Simulation summary

We ran DFT-LDA on a (001)-oriented slab of Mo (approximately 11 Å thick, with Ti on the outermost Mo sites) and found that its E_vac − EF is 3.6 eV. When a (110)-oriented surface of Fe3Sn [Fm-3m, cubic] (8.4 Å thick film) is calculated with RPBE, the E_vac − EF is 4.2 eV. When a (100)-oriented surface of Co3Pd [Imm2, orthorhombic] (6.4 Å thick film) is calculated with DFT (PBE), the E_vac − EF is 4.1 eV. When the (0001) surface of alpha-Ti [P63/mmc] (6.9 Å film) is calculated with DFT (PBEsol), the E_vac − EF is 4.5 eV. Experimentally, the (0001) surface of Ti (P63/mmc) has a work function of 4.45 eV ((0001) face). When a (11-20)-oriented surface of TiNbCN [R3m, rhombohedral] (4.6 Å thick film) is calculated with DFT (PBEsol), the E_vac − EF is 3.9 eV. When an atomically thin sheet of rhombohedral graphite (C) (4-layer stack) is calculated with r2SCAN meta-GGA (remark: doubtful), the E_vac − EF is 4.3 eV. Measurements on C (graphene) find a work function of 4.5 eV (monolayer, pristine, undoped). We ran revPBE on the (010) surface of RhPbBi [Ima2] (6.7 Å film) and found that its E_vac − EF is 3.5 eV. When a (111)-oriented slab of Sc3In (~8 Å thick) is calculated with DFT-LDA, the E_vac − EF is 4.0 eV. We ran DFT (PBE) on a silicon atom occupying an antimony lattice site (3-fold site) in a sheet of ordered BiSbSe0.5TeS1.5 (Si doping level: 12.5%) and found that its E_vac − EF is 4.7 eV. When a (11-20)-oriented surface of LiOsO3 [R-3c, rhombohedral] (5.1 Å thick film) is calculated with DFT (PBEsol), the E_vac − EF is 5.1 eV. We ran DFT (PBEsol) on a (100)-oriented surface of ordered Ta0.5Nb0.5C [C2/m, monoclinic] (4.4 Å thick film) and found that its E_vac − EF is 3.4 eV. When a (110)-oriented slab of BeNi (approximately 11 Å thick, with Ti on the outermost Be sites) is calculated with DFT (PBEsol), the E_vac − EF is 3.5 eV. When a neutral selenium antisite on the magnesium site in a sheet of MgNSe3 (simulation box of 30 atoms) is calculated with DFT-LDA (remark: doubtful), the E_vac − EF is 5.2 eV. We ran DFT-LDA on a (111)-oriented surface of Fe3Ge [Pm-3m, cubic] (8.4 Å thick film) and found that its E_vac − EF is 4.5 eV. We ran PW91 on an arsenic atom occupying a sulfur lattice site in a sheet of MoSSe (As doping level: 14.3%) (remark: doubtful) and found that its E_vac − EF is 5.3 eV. We ran DFT (PBE) on the (110) surface of B2 LuAu [Pm-3m] (5.0 Å film) and found that its E_vac − EF is 3.5 eV.